Simulation summary

Ca2CdZnS4 (I-42m) | DFT (r2SCAN) | magnetic moment: 0.00 μB/atom
Tc4FeAl5 (Pmmm), (111) slab | DFT (r2SCAN) | surface energy: 1.99 J/m2
Tl2MgF4 (I4/mmm) | DFT (r2SCAN) | shear modulus: 9 GPa | Young's modulus: 26 GPa
InSbTe3 (R3m) | r2SCAN+rVV10, averaged at 300 K | mean hole mass: 0.39 mₑ
Sr4Pt (Cmce) | r2SCAN+rVV10 | volume: 45.1 Å³/atom
CuIn2PS2 (I-4m2) | r2SCAN+rVV10 | shear modulus: 28 GPa | Young's modulus: 75 GPa
MnTiO3 (Pnma) | r2SCAN+U | volume: 10.3 Å³/atom [experiment: MnTiO3 (R-3): volume 10.89 Å³/atom (diffraction)]
La3Cu2Ge4 (C2/m) | DFT (r2SCAN) | mean ε2 of the transitions between bands from 800 to 2500 nm: 21.1 | mean absorption of a small sphere in water from 700 to 1350 nm: 4.9 μm² per μm³ | mean absorption of a small sphere in water from 400 to 700 nm: 14.3 μm² per μm³
YCuSeS (P3m1) | hybrid DFT (HSE06) | magnetic moment: 0.00 μB/atom
CaSc2O4 (Pnma) | DFT (r2SCAN) | electronic permittivity: 4.21 | lowest optical vibration: 106 cm⁻¹ | highest vibration at Γ, with the longitudinal shift: 716 cm⁻¹ | polar coupling factor 1/ε∞ − 1/ε0: 0.1876
Sr2Ti3O8 (Cmmm) | G₀W₀@r2SCAN, with spin-orbit coupling where it matters, averaged at 300 K, over all directions | mean electron mass by G0W0: 0.94 mₑ
Mg5O2(AsO4)2 (P-1) | r2SCAN+U | shear modulus: 43.9 GPa | Young's modulus: 107 GPa